Computed values

Formula	Symmetry	System	Method	Remark	Result	experiment
monoclinic F₃N₃Sb₄	C2/m	-	DFT-PBEsol	-	cell length a 12.66 Å; b-axis length 3.494 Å; unit cell dimension c 9.352 Å; ρ_calc 6.346 g/cc; mean NN distance 2.186 Å; conventional-cell β 132.1 degrees	-
monoclinic As₄Cs₄NiPd	C2/m	-	WC	-	calculated band-gap energy 0.42 eV	-
hexagonal LiNbO₂	P6₃/mmc	(0001) plane strained biaxially by +2%	DFT (LDA)	-	electron band mass 1.53 m0	-
polar orthorhombic O₂Zr	-	-	DFT (LDA)	doubtful: it includes the strain energy of another functional's geometry	ΔE vs. fluorite phase -18.41 meV/atom	-
cubic Cu₂LiLu	Fm3̄m	-	PBE+D3(BJ)	-	electronic density of states near the Fermi level (within about 0.2 eV) 0.675 states/eV per atom; average Fermi velocity 5.432 10⁵ m/s	-
tetragonal O₆Pb₂RuTi	P4/mmm	-	DFT-PBE	-	electronic density of states near the Fermi level (within about 0.2 eV) 0.365 states/eV per atom	-
trigonal ordered Mg₀.₅Zn₀.₅O	P3m1	-	DFT-PBEsol	-	isotropic shear modulus μ (Hill approximation) 43.16 GPa; VRH-averaged elastic modulus E 116.8 GPa; ΔE (vs. Pmm2 phase) -19.59 meV/atom	-
triclinic BiF₁₀P	P1̄	(010) plane strained biaxially by +3%	PBE+D3(BJ)	-	average volume per atom 15.8 Å3/atom	-
tetragonal ordered BaZr₀.₅Ti₀.₅O₃	P4/mmm	pressurized to 6 GPa	rigid-ion Morse (force field)	-	average volume per atom 13.4 Å3/atom	-
wurtzite AlSb	-	(0001) plane strained biaxially by +0.8%	CHGNet 0.3.0 (machine-learned potential)	-	average volume per atom 30.2 Å3/atom	unstrained AlSb (F-43m): volume = 28.86 Å³/atom (diffraction)
beta-Sn	I4₁/amd	(001) plane strained biaxially by -1.5%	TPSS	-	electronic density of states near the Fermi level (within about 0.2 eV) 0.463 states/eV per atom; average Fermi velocity 12.78 10⁵ m/s; strain energy Es 4.653 meV/atom; ⟨σ∥⟩ (tension positive) -1.951 GPa	-
GeS	-	2D sheet	DFT (LDA)	-	ionization potential 4.76 eV	-